With vdW-DF-C09, we obtain for HgSb2S4 [C2/m] a formation energy per atom of -0.45 eV/atom.

Calculations on trigonal Ga3AlN3As [No. 156] with r2SCAN meta-GGA yield a volume per atom of 13.7 Å³/atom.

Calculations on tetragonal Al2B3N5 [No. 119] ((100) in-plane biaxial strain of +2%) with r2SCAN meta-GGA yield a total energy per atom referenced to zero strain of 13.44 meV/atom and an average of the two in-plane principal stresses (tension taken as positive) of 14.26 GPa.

With PET-OMat-S (machine-learned potential), we obtain for LiSiNO [R3m] a G_H of 89.85 GPa, a modulus of elasticity (Hill average) of 215.6 GPa, a C11 of 357.9 GPa, a C12 of 75.66 GPa, a C13 of 14.34 GPa and a C33 of 208.6 GPa.

With vdW-DF-cx+U, we obtain for orthorhombic LaPd2Pt2Ag [No. 44] a DOS near E_F (about ±0.2 eV) of 0.749 states/eV per atom.

With mBEEF, we obtain for tetragonal BaLa2Ag3 [No. 123] a DOS near E_F (about ±0.2 eV) of 0.843 states/eV per atom.

With GGA-PBEsol, we obtain for tetragonal zinc sulfate [No. 82] a volume per atom of 15.0 Å³/atom. Experimentally, ZnSO4 (Pnma) has a volume of 11.55 Å³/atom (diffraction).

Calculations on rhombohedral BaBi2ZrO6 [No. 148] with GGA-PBEsol (remark: without LO-TO splitting) yield a highest Γ-point phonon frequency of 625 1/cm.

With optB88-vdW, we obtain for monoclinic Sn7Ge6Si3 [No. 6] (remark: doubtful: it includes the strain energy of another functional's geometry) a formation energy per atom of 0.10 eV/atom.

With r2SCAN meta-GGA, we obtain for B1 calcium selenide a volume per atom of 26.1 Å³/atom.

With r2SCAN meta-GGA, we obtain for tetragonal Cs2PbCl3I [No. 107] a calculated density of 3.950 g/cm^3, a mean nearest-neighbour distance of 3.118 Å, a lattice parameter a of 5.679 Å, a c-axis length of 18.41 Å and a mean Cl NN distance of 2.825 Å.

With r2SCAN meta-GGA, we obtain for tetragonal ZrHf2Ru [No. 99] a formation energy per atom of -0.33 eV/atom.

With OFR2, we obtain for L12 Pt3Pb [Pm-3m] a calculated electronic band gap of 0.00 eV.

Calculations on B4PAs2Sb [R3m] with DFT-LDA yield a calculated electronic band gap of 0.52 eV.

With GGA-PBEsol, we obtain for tetragonal InAu2Al [No. 123] a volume per atom of 18.2 Å³/atom.

Calculations on tetragonal SiS2 [I-42d] with optB86b-vdW yield a volume per atom of 21.6 Å³/atom. In experiments on SiS2 (I-42d), the volume is 21.34 Å³/atom (diffraction).